Task: estimate the PBEsol result for Co$_5$Pd (#164) (-2.4% [1$\bar{1}$00] uniaxial strain, lateral dimensions fixed).
Answer: net magnetization 1.39 Bohr magnetons per atom

Q: What does PBE give for Pd$_2$In$_3$ (#164)?
A: The electronic density of states near the Fermi level (within about 0.2 eV) is 0.285 states/eV per atom.

Q: What does r2SCAN give for ordered W$_{0.375}$Mo$_{0.625}$N (#156) (+1.6% uniaxial strain parallel to [0001])?
A: The V/N is 10.2 Å³/atom.

Q: What does PBE give for CoWSi$_2$ (#123)?
A: The lowest q = 0 optical phonon frequency ν$_{opt}$ (minus sign if imaginary) is 48.16 cm⁻¹.

Q: What does PBEsol give for VMoCSi (P3m1)?
A: The formation energy is -0.25 eV/atom.

Q: What does mBJ give for Li$_2$GaAlGe$_2$ (#160)?
A: The harmonic average of the effective mass of holes over crystal directions is 0.101 m_0.

Task: estimate the HSE06@PBE result for ordered Mg$_{0.5}$Zn$_{0.5}$O (#160) (-1.2% uniaxial strain parallel to [11$\bar{2}$0]).
Answer: calculated smallest valence-to-conduction band gap at the same k-point 3.324 eV
In the lab, Mg0.5Zn0.5O (alloy, P63mc) shows a band gap of 4.5 eV (film).

Task: estimate the PBE result for HfSnSi2O8 (I-4m2).
Answer: mass density 6.046 g cm⁻³, average distance from each atom to its closest neighbor 1.724 Å, lattice constant a 6.608 Å, c lattice constant 6.055 Å and mean distance d$_{avg}$ of the 8 nearest atoms from the Sn site 2.214 Å

Task: estimate the PBE+U result for V2BiO6 (P42/mnm).
Answer: lattice constant a 4.752 Å and c lattice constant 9.555 Å

Q: What does BLYP give for Pd2GeIn (C222) (remark: doubtful: it includes the strain energy of another functional's geometry)?
A: The formation energy is -0.02 eV/atom.

Q: What does MACE-MPA-0+D3(BJ) (machine-learned potential) give for alpha-cristobalite SiO2 (P41212) (+0.75% shear strain between [110] and [001])?
A: The strain energy is 0.169 meV per atom and the τ$_{shear}$ is 0.517 GPa.

Task: estimate the WC result for SnZn$_3$S$_4$ (#123).
Answer: electronic density of states near the Fermi level (within about 0.2 eV) 0.167 states/eV per atom

Task: estimate the PBEsol result for MoReSe4 (P-6m2) (remark: doubtful: it includes the strain energy of another functional's geometry).
Answer: formation energy -0.37 eV/atom

Q: What does PBEsol+SOC give for ordered Sn$_{0.5}$Ge$_{0.25}$Si$_{0.25}$ (#25) (remark: doubtful: it includes the strain energy of another functional's geometry)?
A: The formation energy is 0.11 eV/atom.

Q: What does PBEsol give for Al$_2$RuFeO$_6$ (#146) ((0001) biaxial strain, ε = +0.75%) (remark: doubtful)?
A: The V/N is 9.4 Å³/atom.

Q: What does PBE give for ordered Ta$_{0.5}$Nb$_{0.5}$Ru$_3$ (#123) ((001) biaxial strain, ε = +1.6%)?
A: The electronic density of states near the Fermi level (within about 0.2 eV) is 1.138 states/eV per atom.

Q: What does r2SCAN give for NbS$_2$F (#38) (remark: doubtful: it includes the strain energy of another functional's geometry)?
A: The formation energy is -1.38 eV/atom.

Q: What does PET-OMAD-S (machine-learned potential) give for SnGe (I-4m2) (+3.6% uniaxial strain along [110], other dimensions held)?
A: The strain energy is 8.315 meV per atom and the axial stress under uniaxial loading (tensile positive) is 3.247 GPa.

Q: What does r2SCAN give for MgLaLuO$_4$ (#107) (at 12 GPa) (remark: doubtful)?
A: The harmonic average of the effective mass of holes over crystal directions is 2.422 m_0.

Q: What does r2SCAN give for ordered Hf$_{0.25}$Ti$_{0.75}$N (#221)?
A: The electronic density of states near the Fermi level (within about 0.2 eV) is 0.426 states/eV per atom, the Hill-averaged shear modulus G$_H$ is 190.7 GPa, the isotropic Young's modulus in the Voigt–Reuss–Hill (VRH) scheme is 469.3 GPa, the stiffness matrix element C11 is 627.5 GPa, the stiffness matrix element C12 is 121.6 GPa and the stiffness matrix element C44 is 157.6 GPa.

Task: estimate the revPBE result for TiMoN$_2$ (#164).
Answer: electronic density of states near the Fermi level (within about 0.2 eV) 0.307 states/eV per atom, mean carrier speed at the Fermi energy 3.553 10⁵ m/s, Hill-averaged shear modulus G$_H$ 206.8 GPa, isotropic Young's modulus in the Voigt–Reuss–Hill (VRH) scheme 504.6 GPa, stiffness matrix element C11 511.2 GPa and stiffness matrix element C12 169.8 GPa

Task: estimate the PBE result for CaMgHfGe$_2$ (#65) ((001) biaxial strain, ε = +1%).
Answer: V/N 21.3 Å³/atom

Task: estimate the PBE result for ordered Ta$_{0.625}$Nb$_{0.375}$C (#160).
Answer: formation energy -0.64 eV/atom

Task: estimate the MACE-MPA-0 (machine-learned potential) result for NdLa (#166) (remark: without LO-TO splitting).
Answer: top zone-centre optical mode 75 cm⁻¹